Simulation summary

rhombohedral LiTaO₃ (space group R3̄), R3 ordered phase, 57% dissimilar pairs by PBE -> cell volume per atom 15.2 Å³ per atom; vs lab value: LiTaO3 (R3c): volume 10.57 Å³/atom (293 K, diffraction)
PtNi3Al4 (space group P4/mmm) by MS2 (remark: doubtful: it includes the strain energy of another functional's geometry) -> heat of formation -0.69 eV/atom
CdSO4 (space group F-43m), at 1.5 GPa by PBE0 -> calculated energy band gap 6.05 eV
rhombohedral ordered Sn₀.₂₅Ge₀.₇₅Te (space group R3̄m), +2.4% (101̄0) biaxial strain by PBEsol -> cell volume per atom 27.8 Å³ per atom
orthorhombic HfW₂TiO₈ (space group Cmm2) by PET-OMAD-S (machine-learned potential) -> G_VRH 96.55 GPa, Hill Young's modulus EH 255.6 GPa
monoclinic Sr₂Pb₂As₃Cl₃ (space group Cm) by PBE -> average distance from the Pb site to its first coordination shell 3.163 Å
Heusler FeCo₂Ge (space group Fm3̄m), under 2.5 GPa pressure by PBE -> cell volume per atom 11.6 Å³ per atom
tetragonal InBN₂ (space group P4̄m2), [110] axis strained uniaxially by +0.5% by PET-MAD-S 1.6 (machine-learned potential) -> cell volume per atom 10.0 Å³ per atom
trigonal Na₂BaMgPNO₈ (space group P3), [112̄0] axis strained uniaxially by +2.4% by PBE -> cell length c 7.252 Å, ρ_calc 3.654 g/cc, average nearest-neighbor distance 1.733 Å, minimum distance from N to its nearest neighbors 1.320 Å, distance from N to its farthest first-shell neighbor 1.444 Å, average transverse strain -0.723 %
trigonal In₃PAs₂ (space group P3m1), P3m1 ordered phase, 17% dissimilar pairs by PBE -> calculated energy band gap 0.00 eV; vs lab value: In3PAs2 (alloy, F-43m): band gap 0.7 eV (0 K, transmission edge and photoluminescence)
HfPtSiP (space group P4/nmm) by PBEsol -> heat of formation -0.69 eV/atom
rhombohedral WS₂, [0001] axis strained uniaxially by +2% by GFN1-xTB (tight binding) -> cell volume per atom 17.3 Å³ per atom; vs lab value: unstrained WS2 (R3m): volume 17.74 Å³/atom (diffraction)